Ni$_{2}$In$_{3}$ (space group P-3m1, No. 164); PBE; density of states N(E) averaged over approximately E$_{F}$ ± 0.2 eV: 0.324 states/eV per atom
Au8WSSe6 (space group P3m1); LDA; density of states N(E) averaged over approximately E$_{F}$ ± 0.4 eV: 0.719 states/eV per atom
SrAuAs (space group P6$_{3}$/mmc, No. 194); PBE; mean atomic volume: 25 Å3/atom
Pb$_{3}$SnTi$_{2}$O$_{9}$ (space group Cm, No. 8); r2SCAN+SOC; calculated electronic band gap: 2.6 eV
Mg$_{4}$ReN$_{4}$ (space group P-43m, No. 215); MACE-MPA-0 (machine-learned potential); lowest Γ-point phonon frequency excluding acoustic modes (imaginary reported as negative): 91.43 cm⁻¹
Mg$_{3}$ZnO$_{4}$ (space group Cmmm, No. 65); LAK; calculated lowest direct bandgap: 4.415 eV
La2Ag3Cu3Al4 (space group Amm2), +1.6% uniaxial strain along [010], other dimensions held; PBE; calculated electronic band gap: 0.0 eV
MgAu$_{3}$ (space group Pm-3m, No. 221); AM05; mean atomic volume: 17 Å3/atom; vs observed: MgAu3 (Cmcm): volume 16.92 Å³/atom (diffraction)
LiZnSn$_{2}$ (space group P-3m1, No. 164); MACE-MPA-0 (machine-learned potential); mean atomic volume: 22 Å3/atom
BiPbP$_{12}$ (space group P-1, No. 2); PBE+D3(BJ); density of states N(E) averaged over approximately E$_{F}$ ± 0.4 eV: 0.367 states/eV per atom
cubic Fe$_{3}$O$_{4}$, (001) in-plane biaxial strain of -0.8%; SevenNet-0 (machine-learned potential); mean atomic volume: 11 Å3/atom; vs observed: unstrained Fe3O4 (Fd-3m): volume 10.58 Å³/atom (diffraction)
PbCd2SeTe2 (space group Imm2); SevenNet-0 (machine-learned potential); mean atomic volume: 38 Å3/atom
ZnTe (space group P63mc); LDA; lowest Γ-point phonon frequency excluding acoustic modes (imaginary reported as negative): 29.97 cm⁻¹
OsFeNi$_{6}$ (space group C2/m, No. 12); PBEsol; density of states N(E) averaged over approximately E$_{F}$ ± 0.2 eV: 1.159 states/eV per atom; spin polarization near the Fermi level: -16.99 %; maximum local spin moment: 2.906 Bohr magnetons
LuTl$_{3}$ (space group Pm-3m, No. 221); WC; average band velocity magnitude at E$_{F}$: 7.561 10⁵ m/s
Cd$_{2}$MgS$_{3}$ (space group P3m1, No. 156), (0001) in-plane biaxial strain of +3.6%; HSE06@PBE; calculated electronic band gap: 2.3 eV
GeSb$_{2}$S$_{2}$Te$_{2}$, free-standing 2D crystal, in-plane ε$_{xx}$ = ε$_{yy}$ = -1.6%; rVV10 (remark: doubtful); E$_{vac}$ − E$_{CBM}$: 5.5 eV
CaFeOS (space group Cmc21), -1% biaxial strain in the (001) plane; PBE; maximum local spin moment: 2.994 Bohr magnetons; energy relative to the unstrained structure: 1.267 meV atom⁻¹; mean in-plane stress σ$_{∥}$ (positive = tensile): -1.143 GPa
PdPtTe$_{2}$ (space group Pmmm, No. 47), +1.5% strain applied along the [001] axis; WC; density of states N(E) averaged over approximately E$_{F}$ ± 0.2 eV: 0.229 states/eV per atom; average band velocity magnitude at E$_{F}$: 4.629 10⁵ m/s
ScAuZn (space group P6$_{3}$/mmc, No. 194); PET-MAD-S 1.6 (machine-learned potential); mean atomic volume: 18 Å3/atom
AuLi2AsS4 (space group P-42m); WC; lowest Γ-point phonon frequency excluding acoustic modes (imaginary reported as negative): 12.38 cm⁻¹
PbZnSSe (space group R3m); WC; hole eff. mass (directional harmonic avg.): 0.623 m₀
MgZn$_{2}$O$_{3}$ (space group Cm, No. 8), (001) in-plane biaxial strain of +1.5%; LDA; mean atomic volume: 12 Å3/atom
MnSe$_{2}$ (space group Pa-3, No. 205), (001) in-plane biaxial strain of +1%; MACE-MPA-0 (machine-learned potential) (remark: not the ground state); energy relative to the unstrained structure: 1.491 meV atom⁻¹; mean in-plane stress σ$_{∥}$ (positive = tensile): 1.233 GPa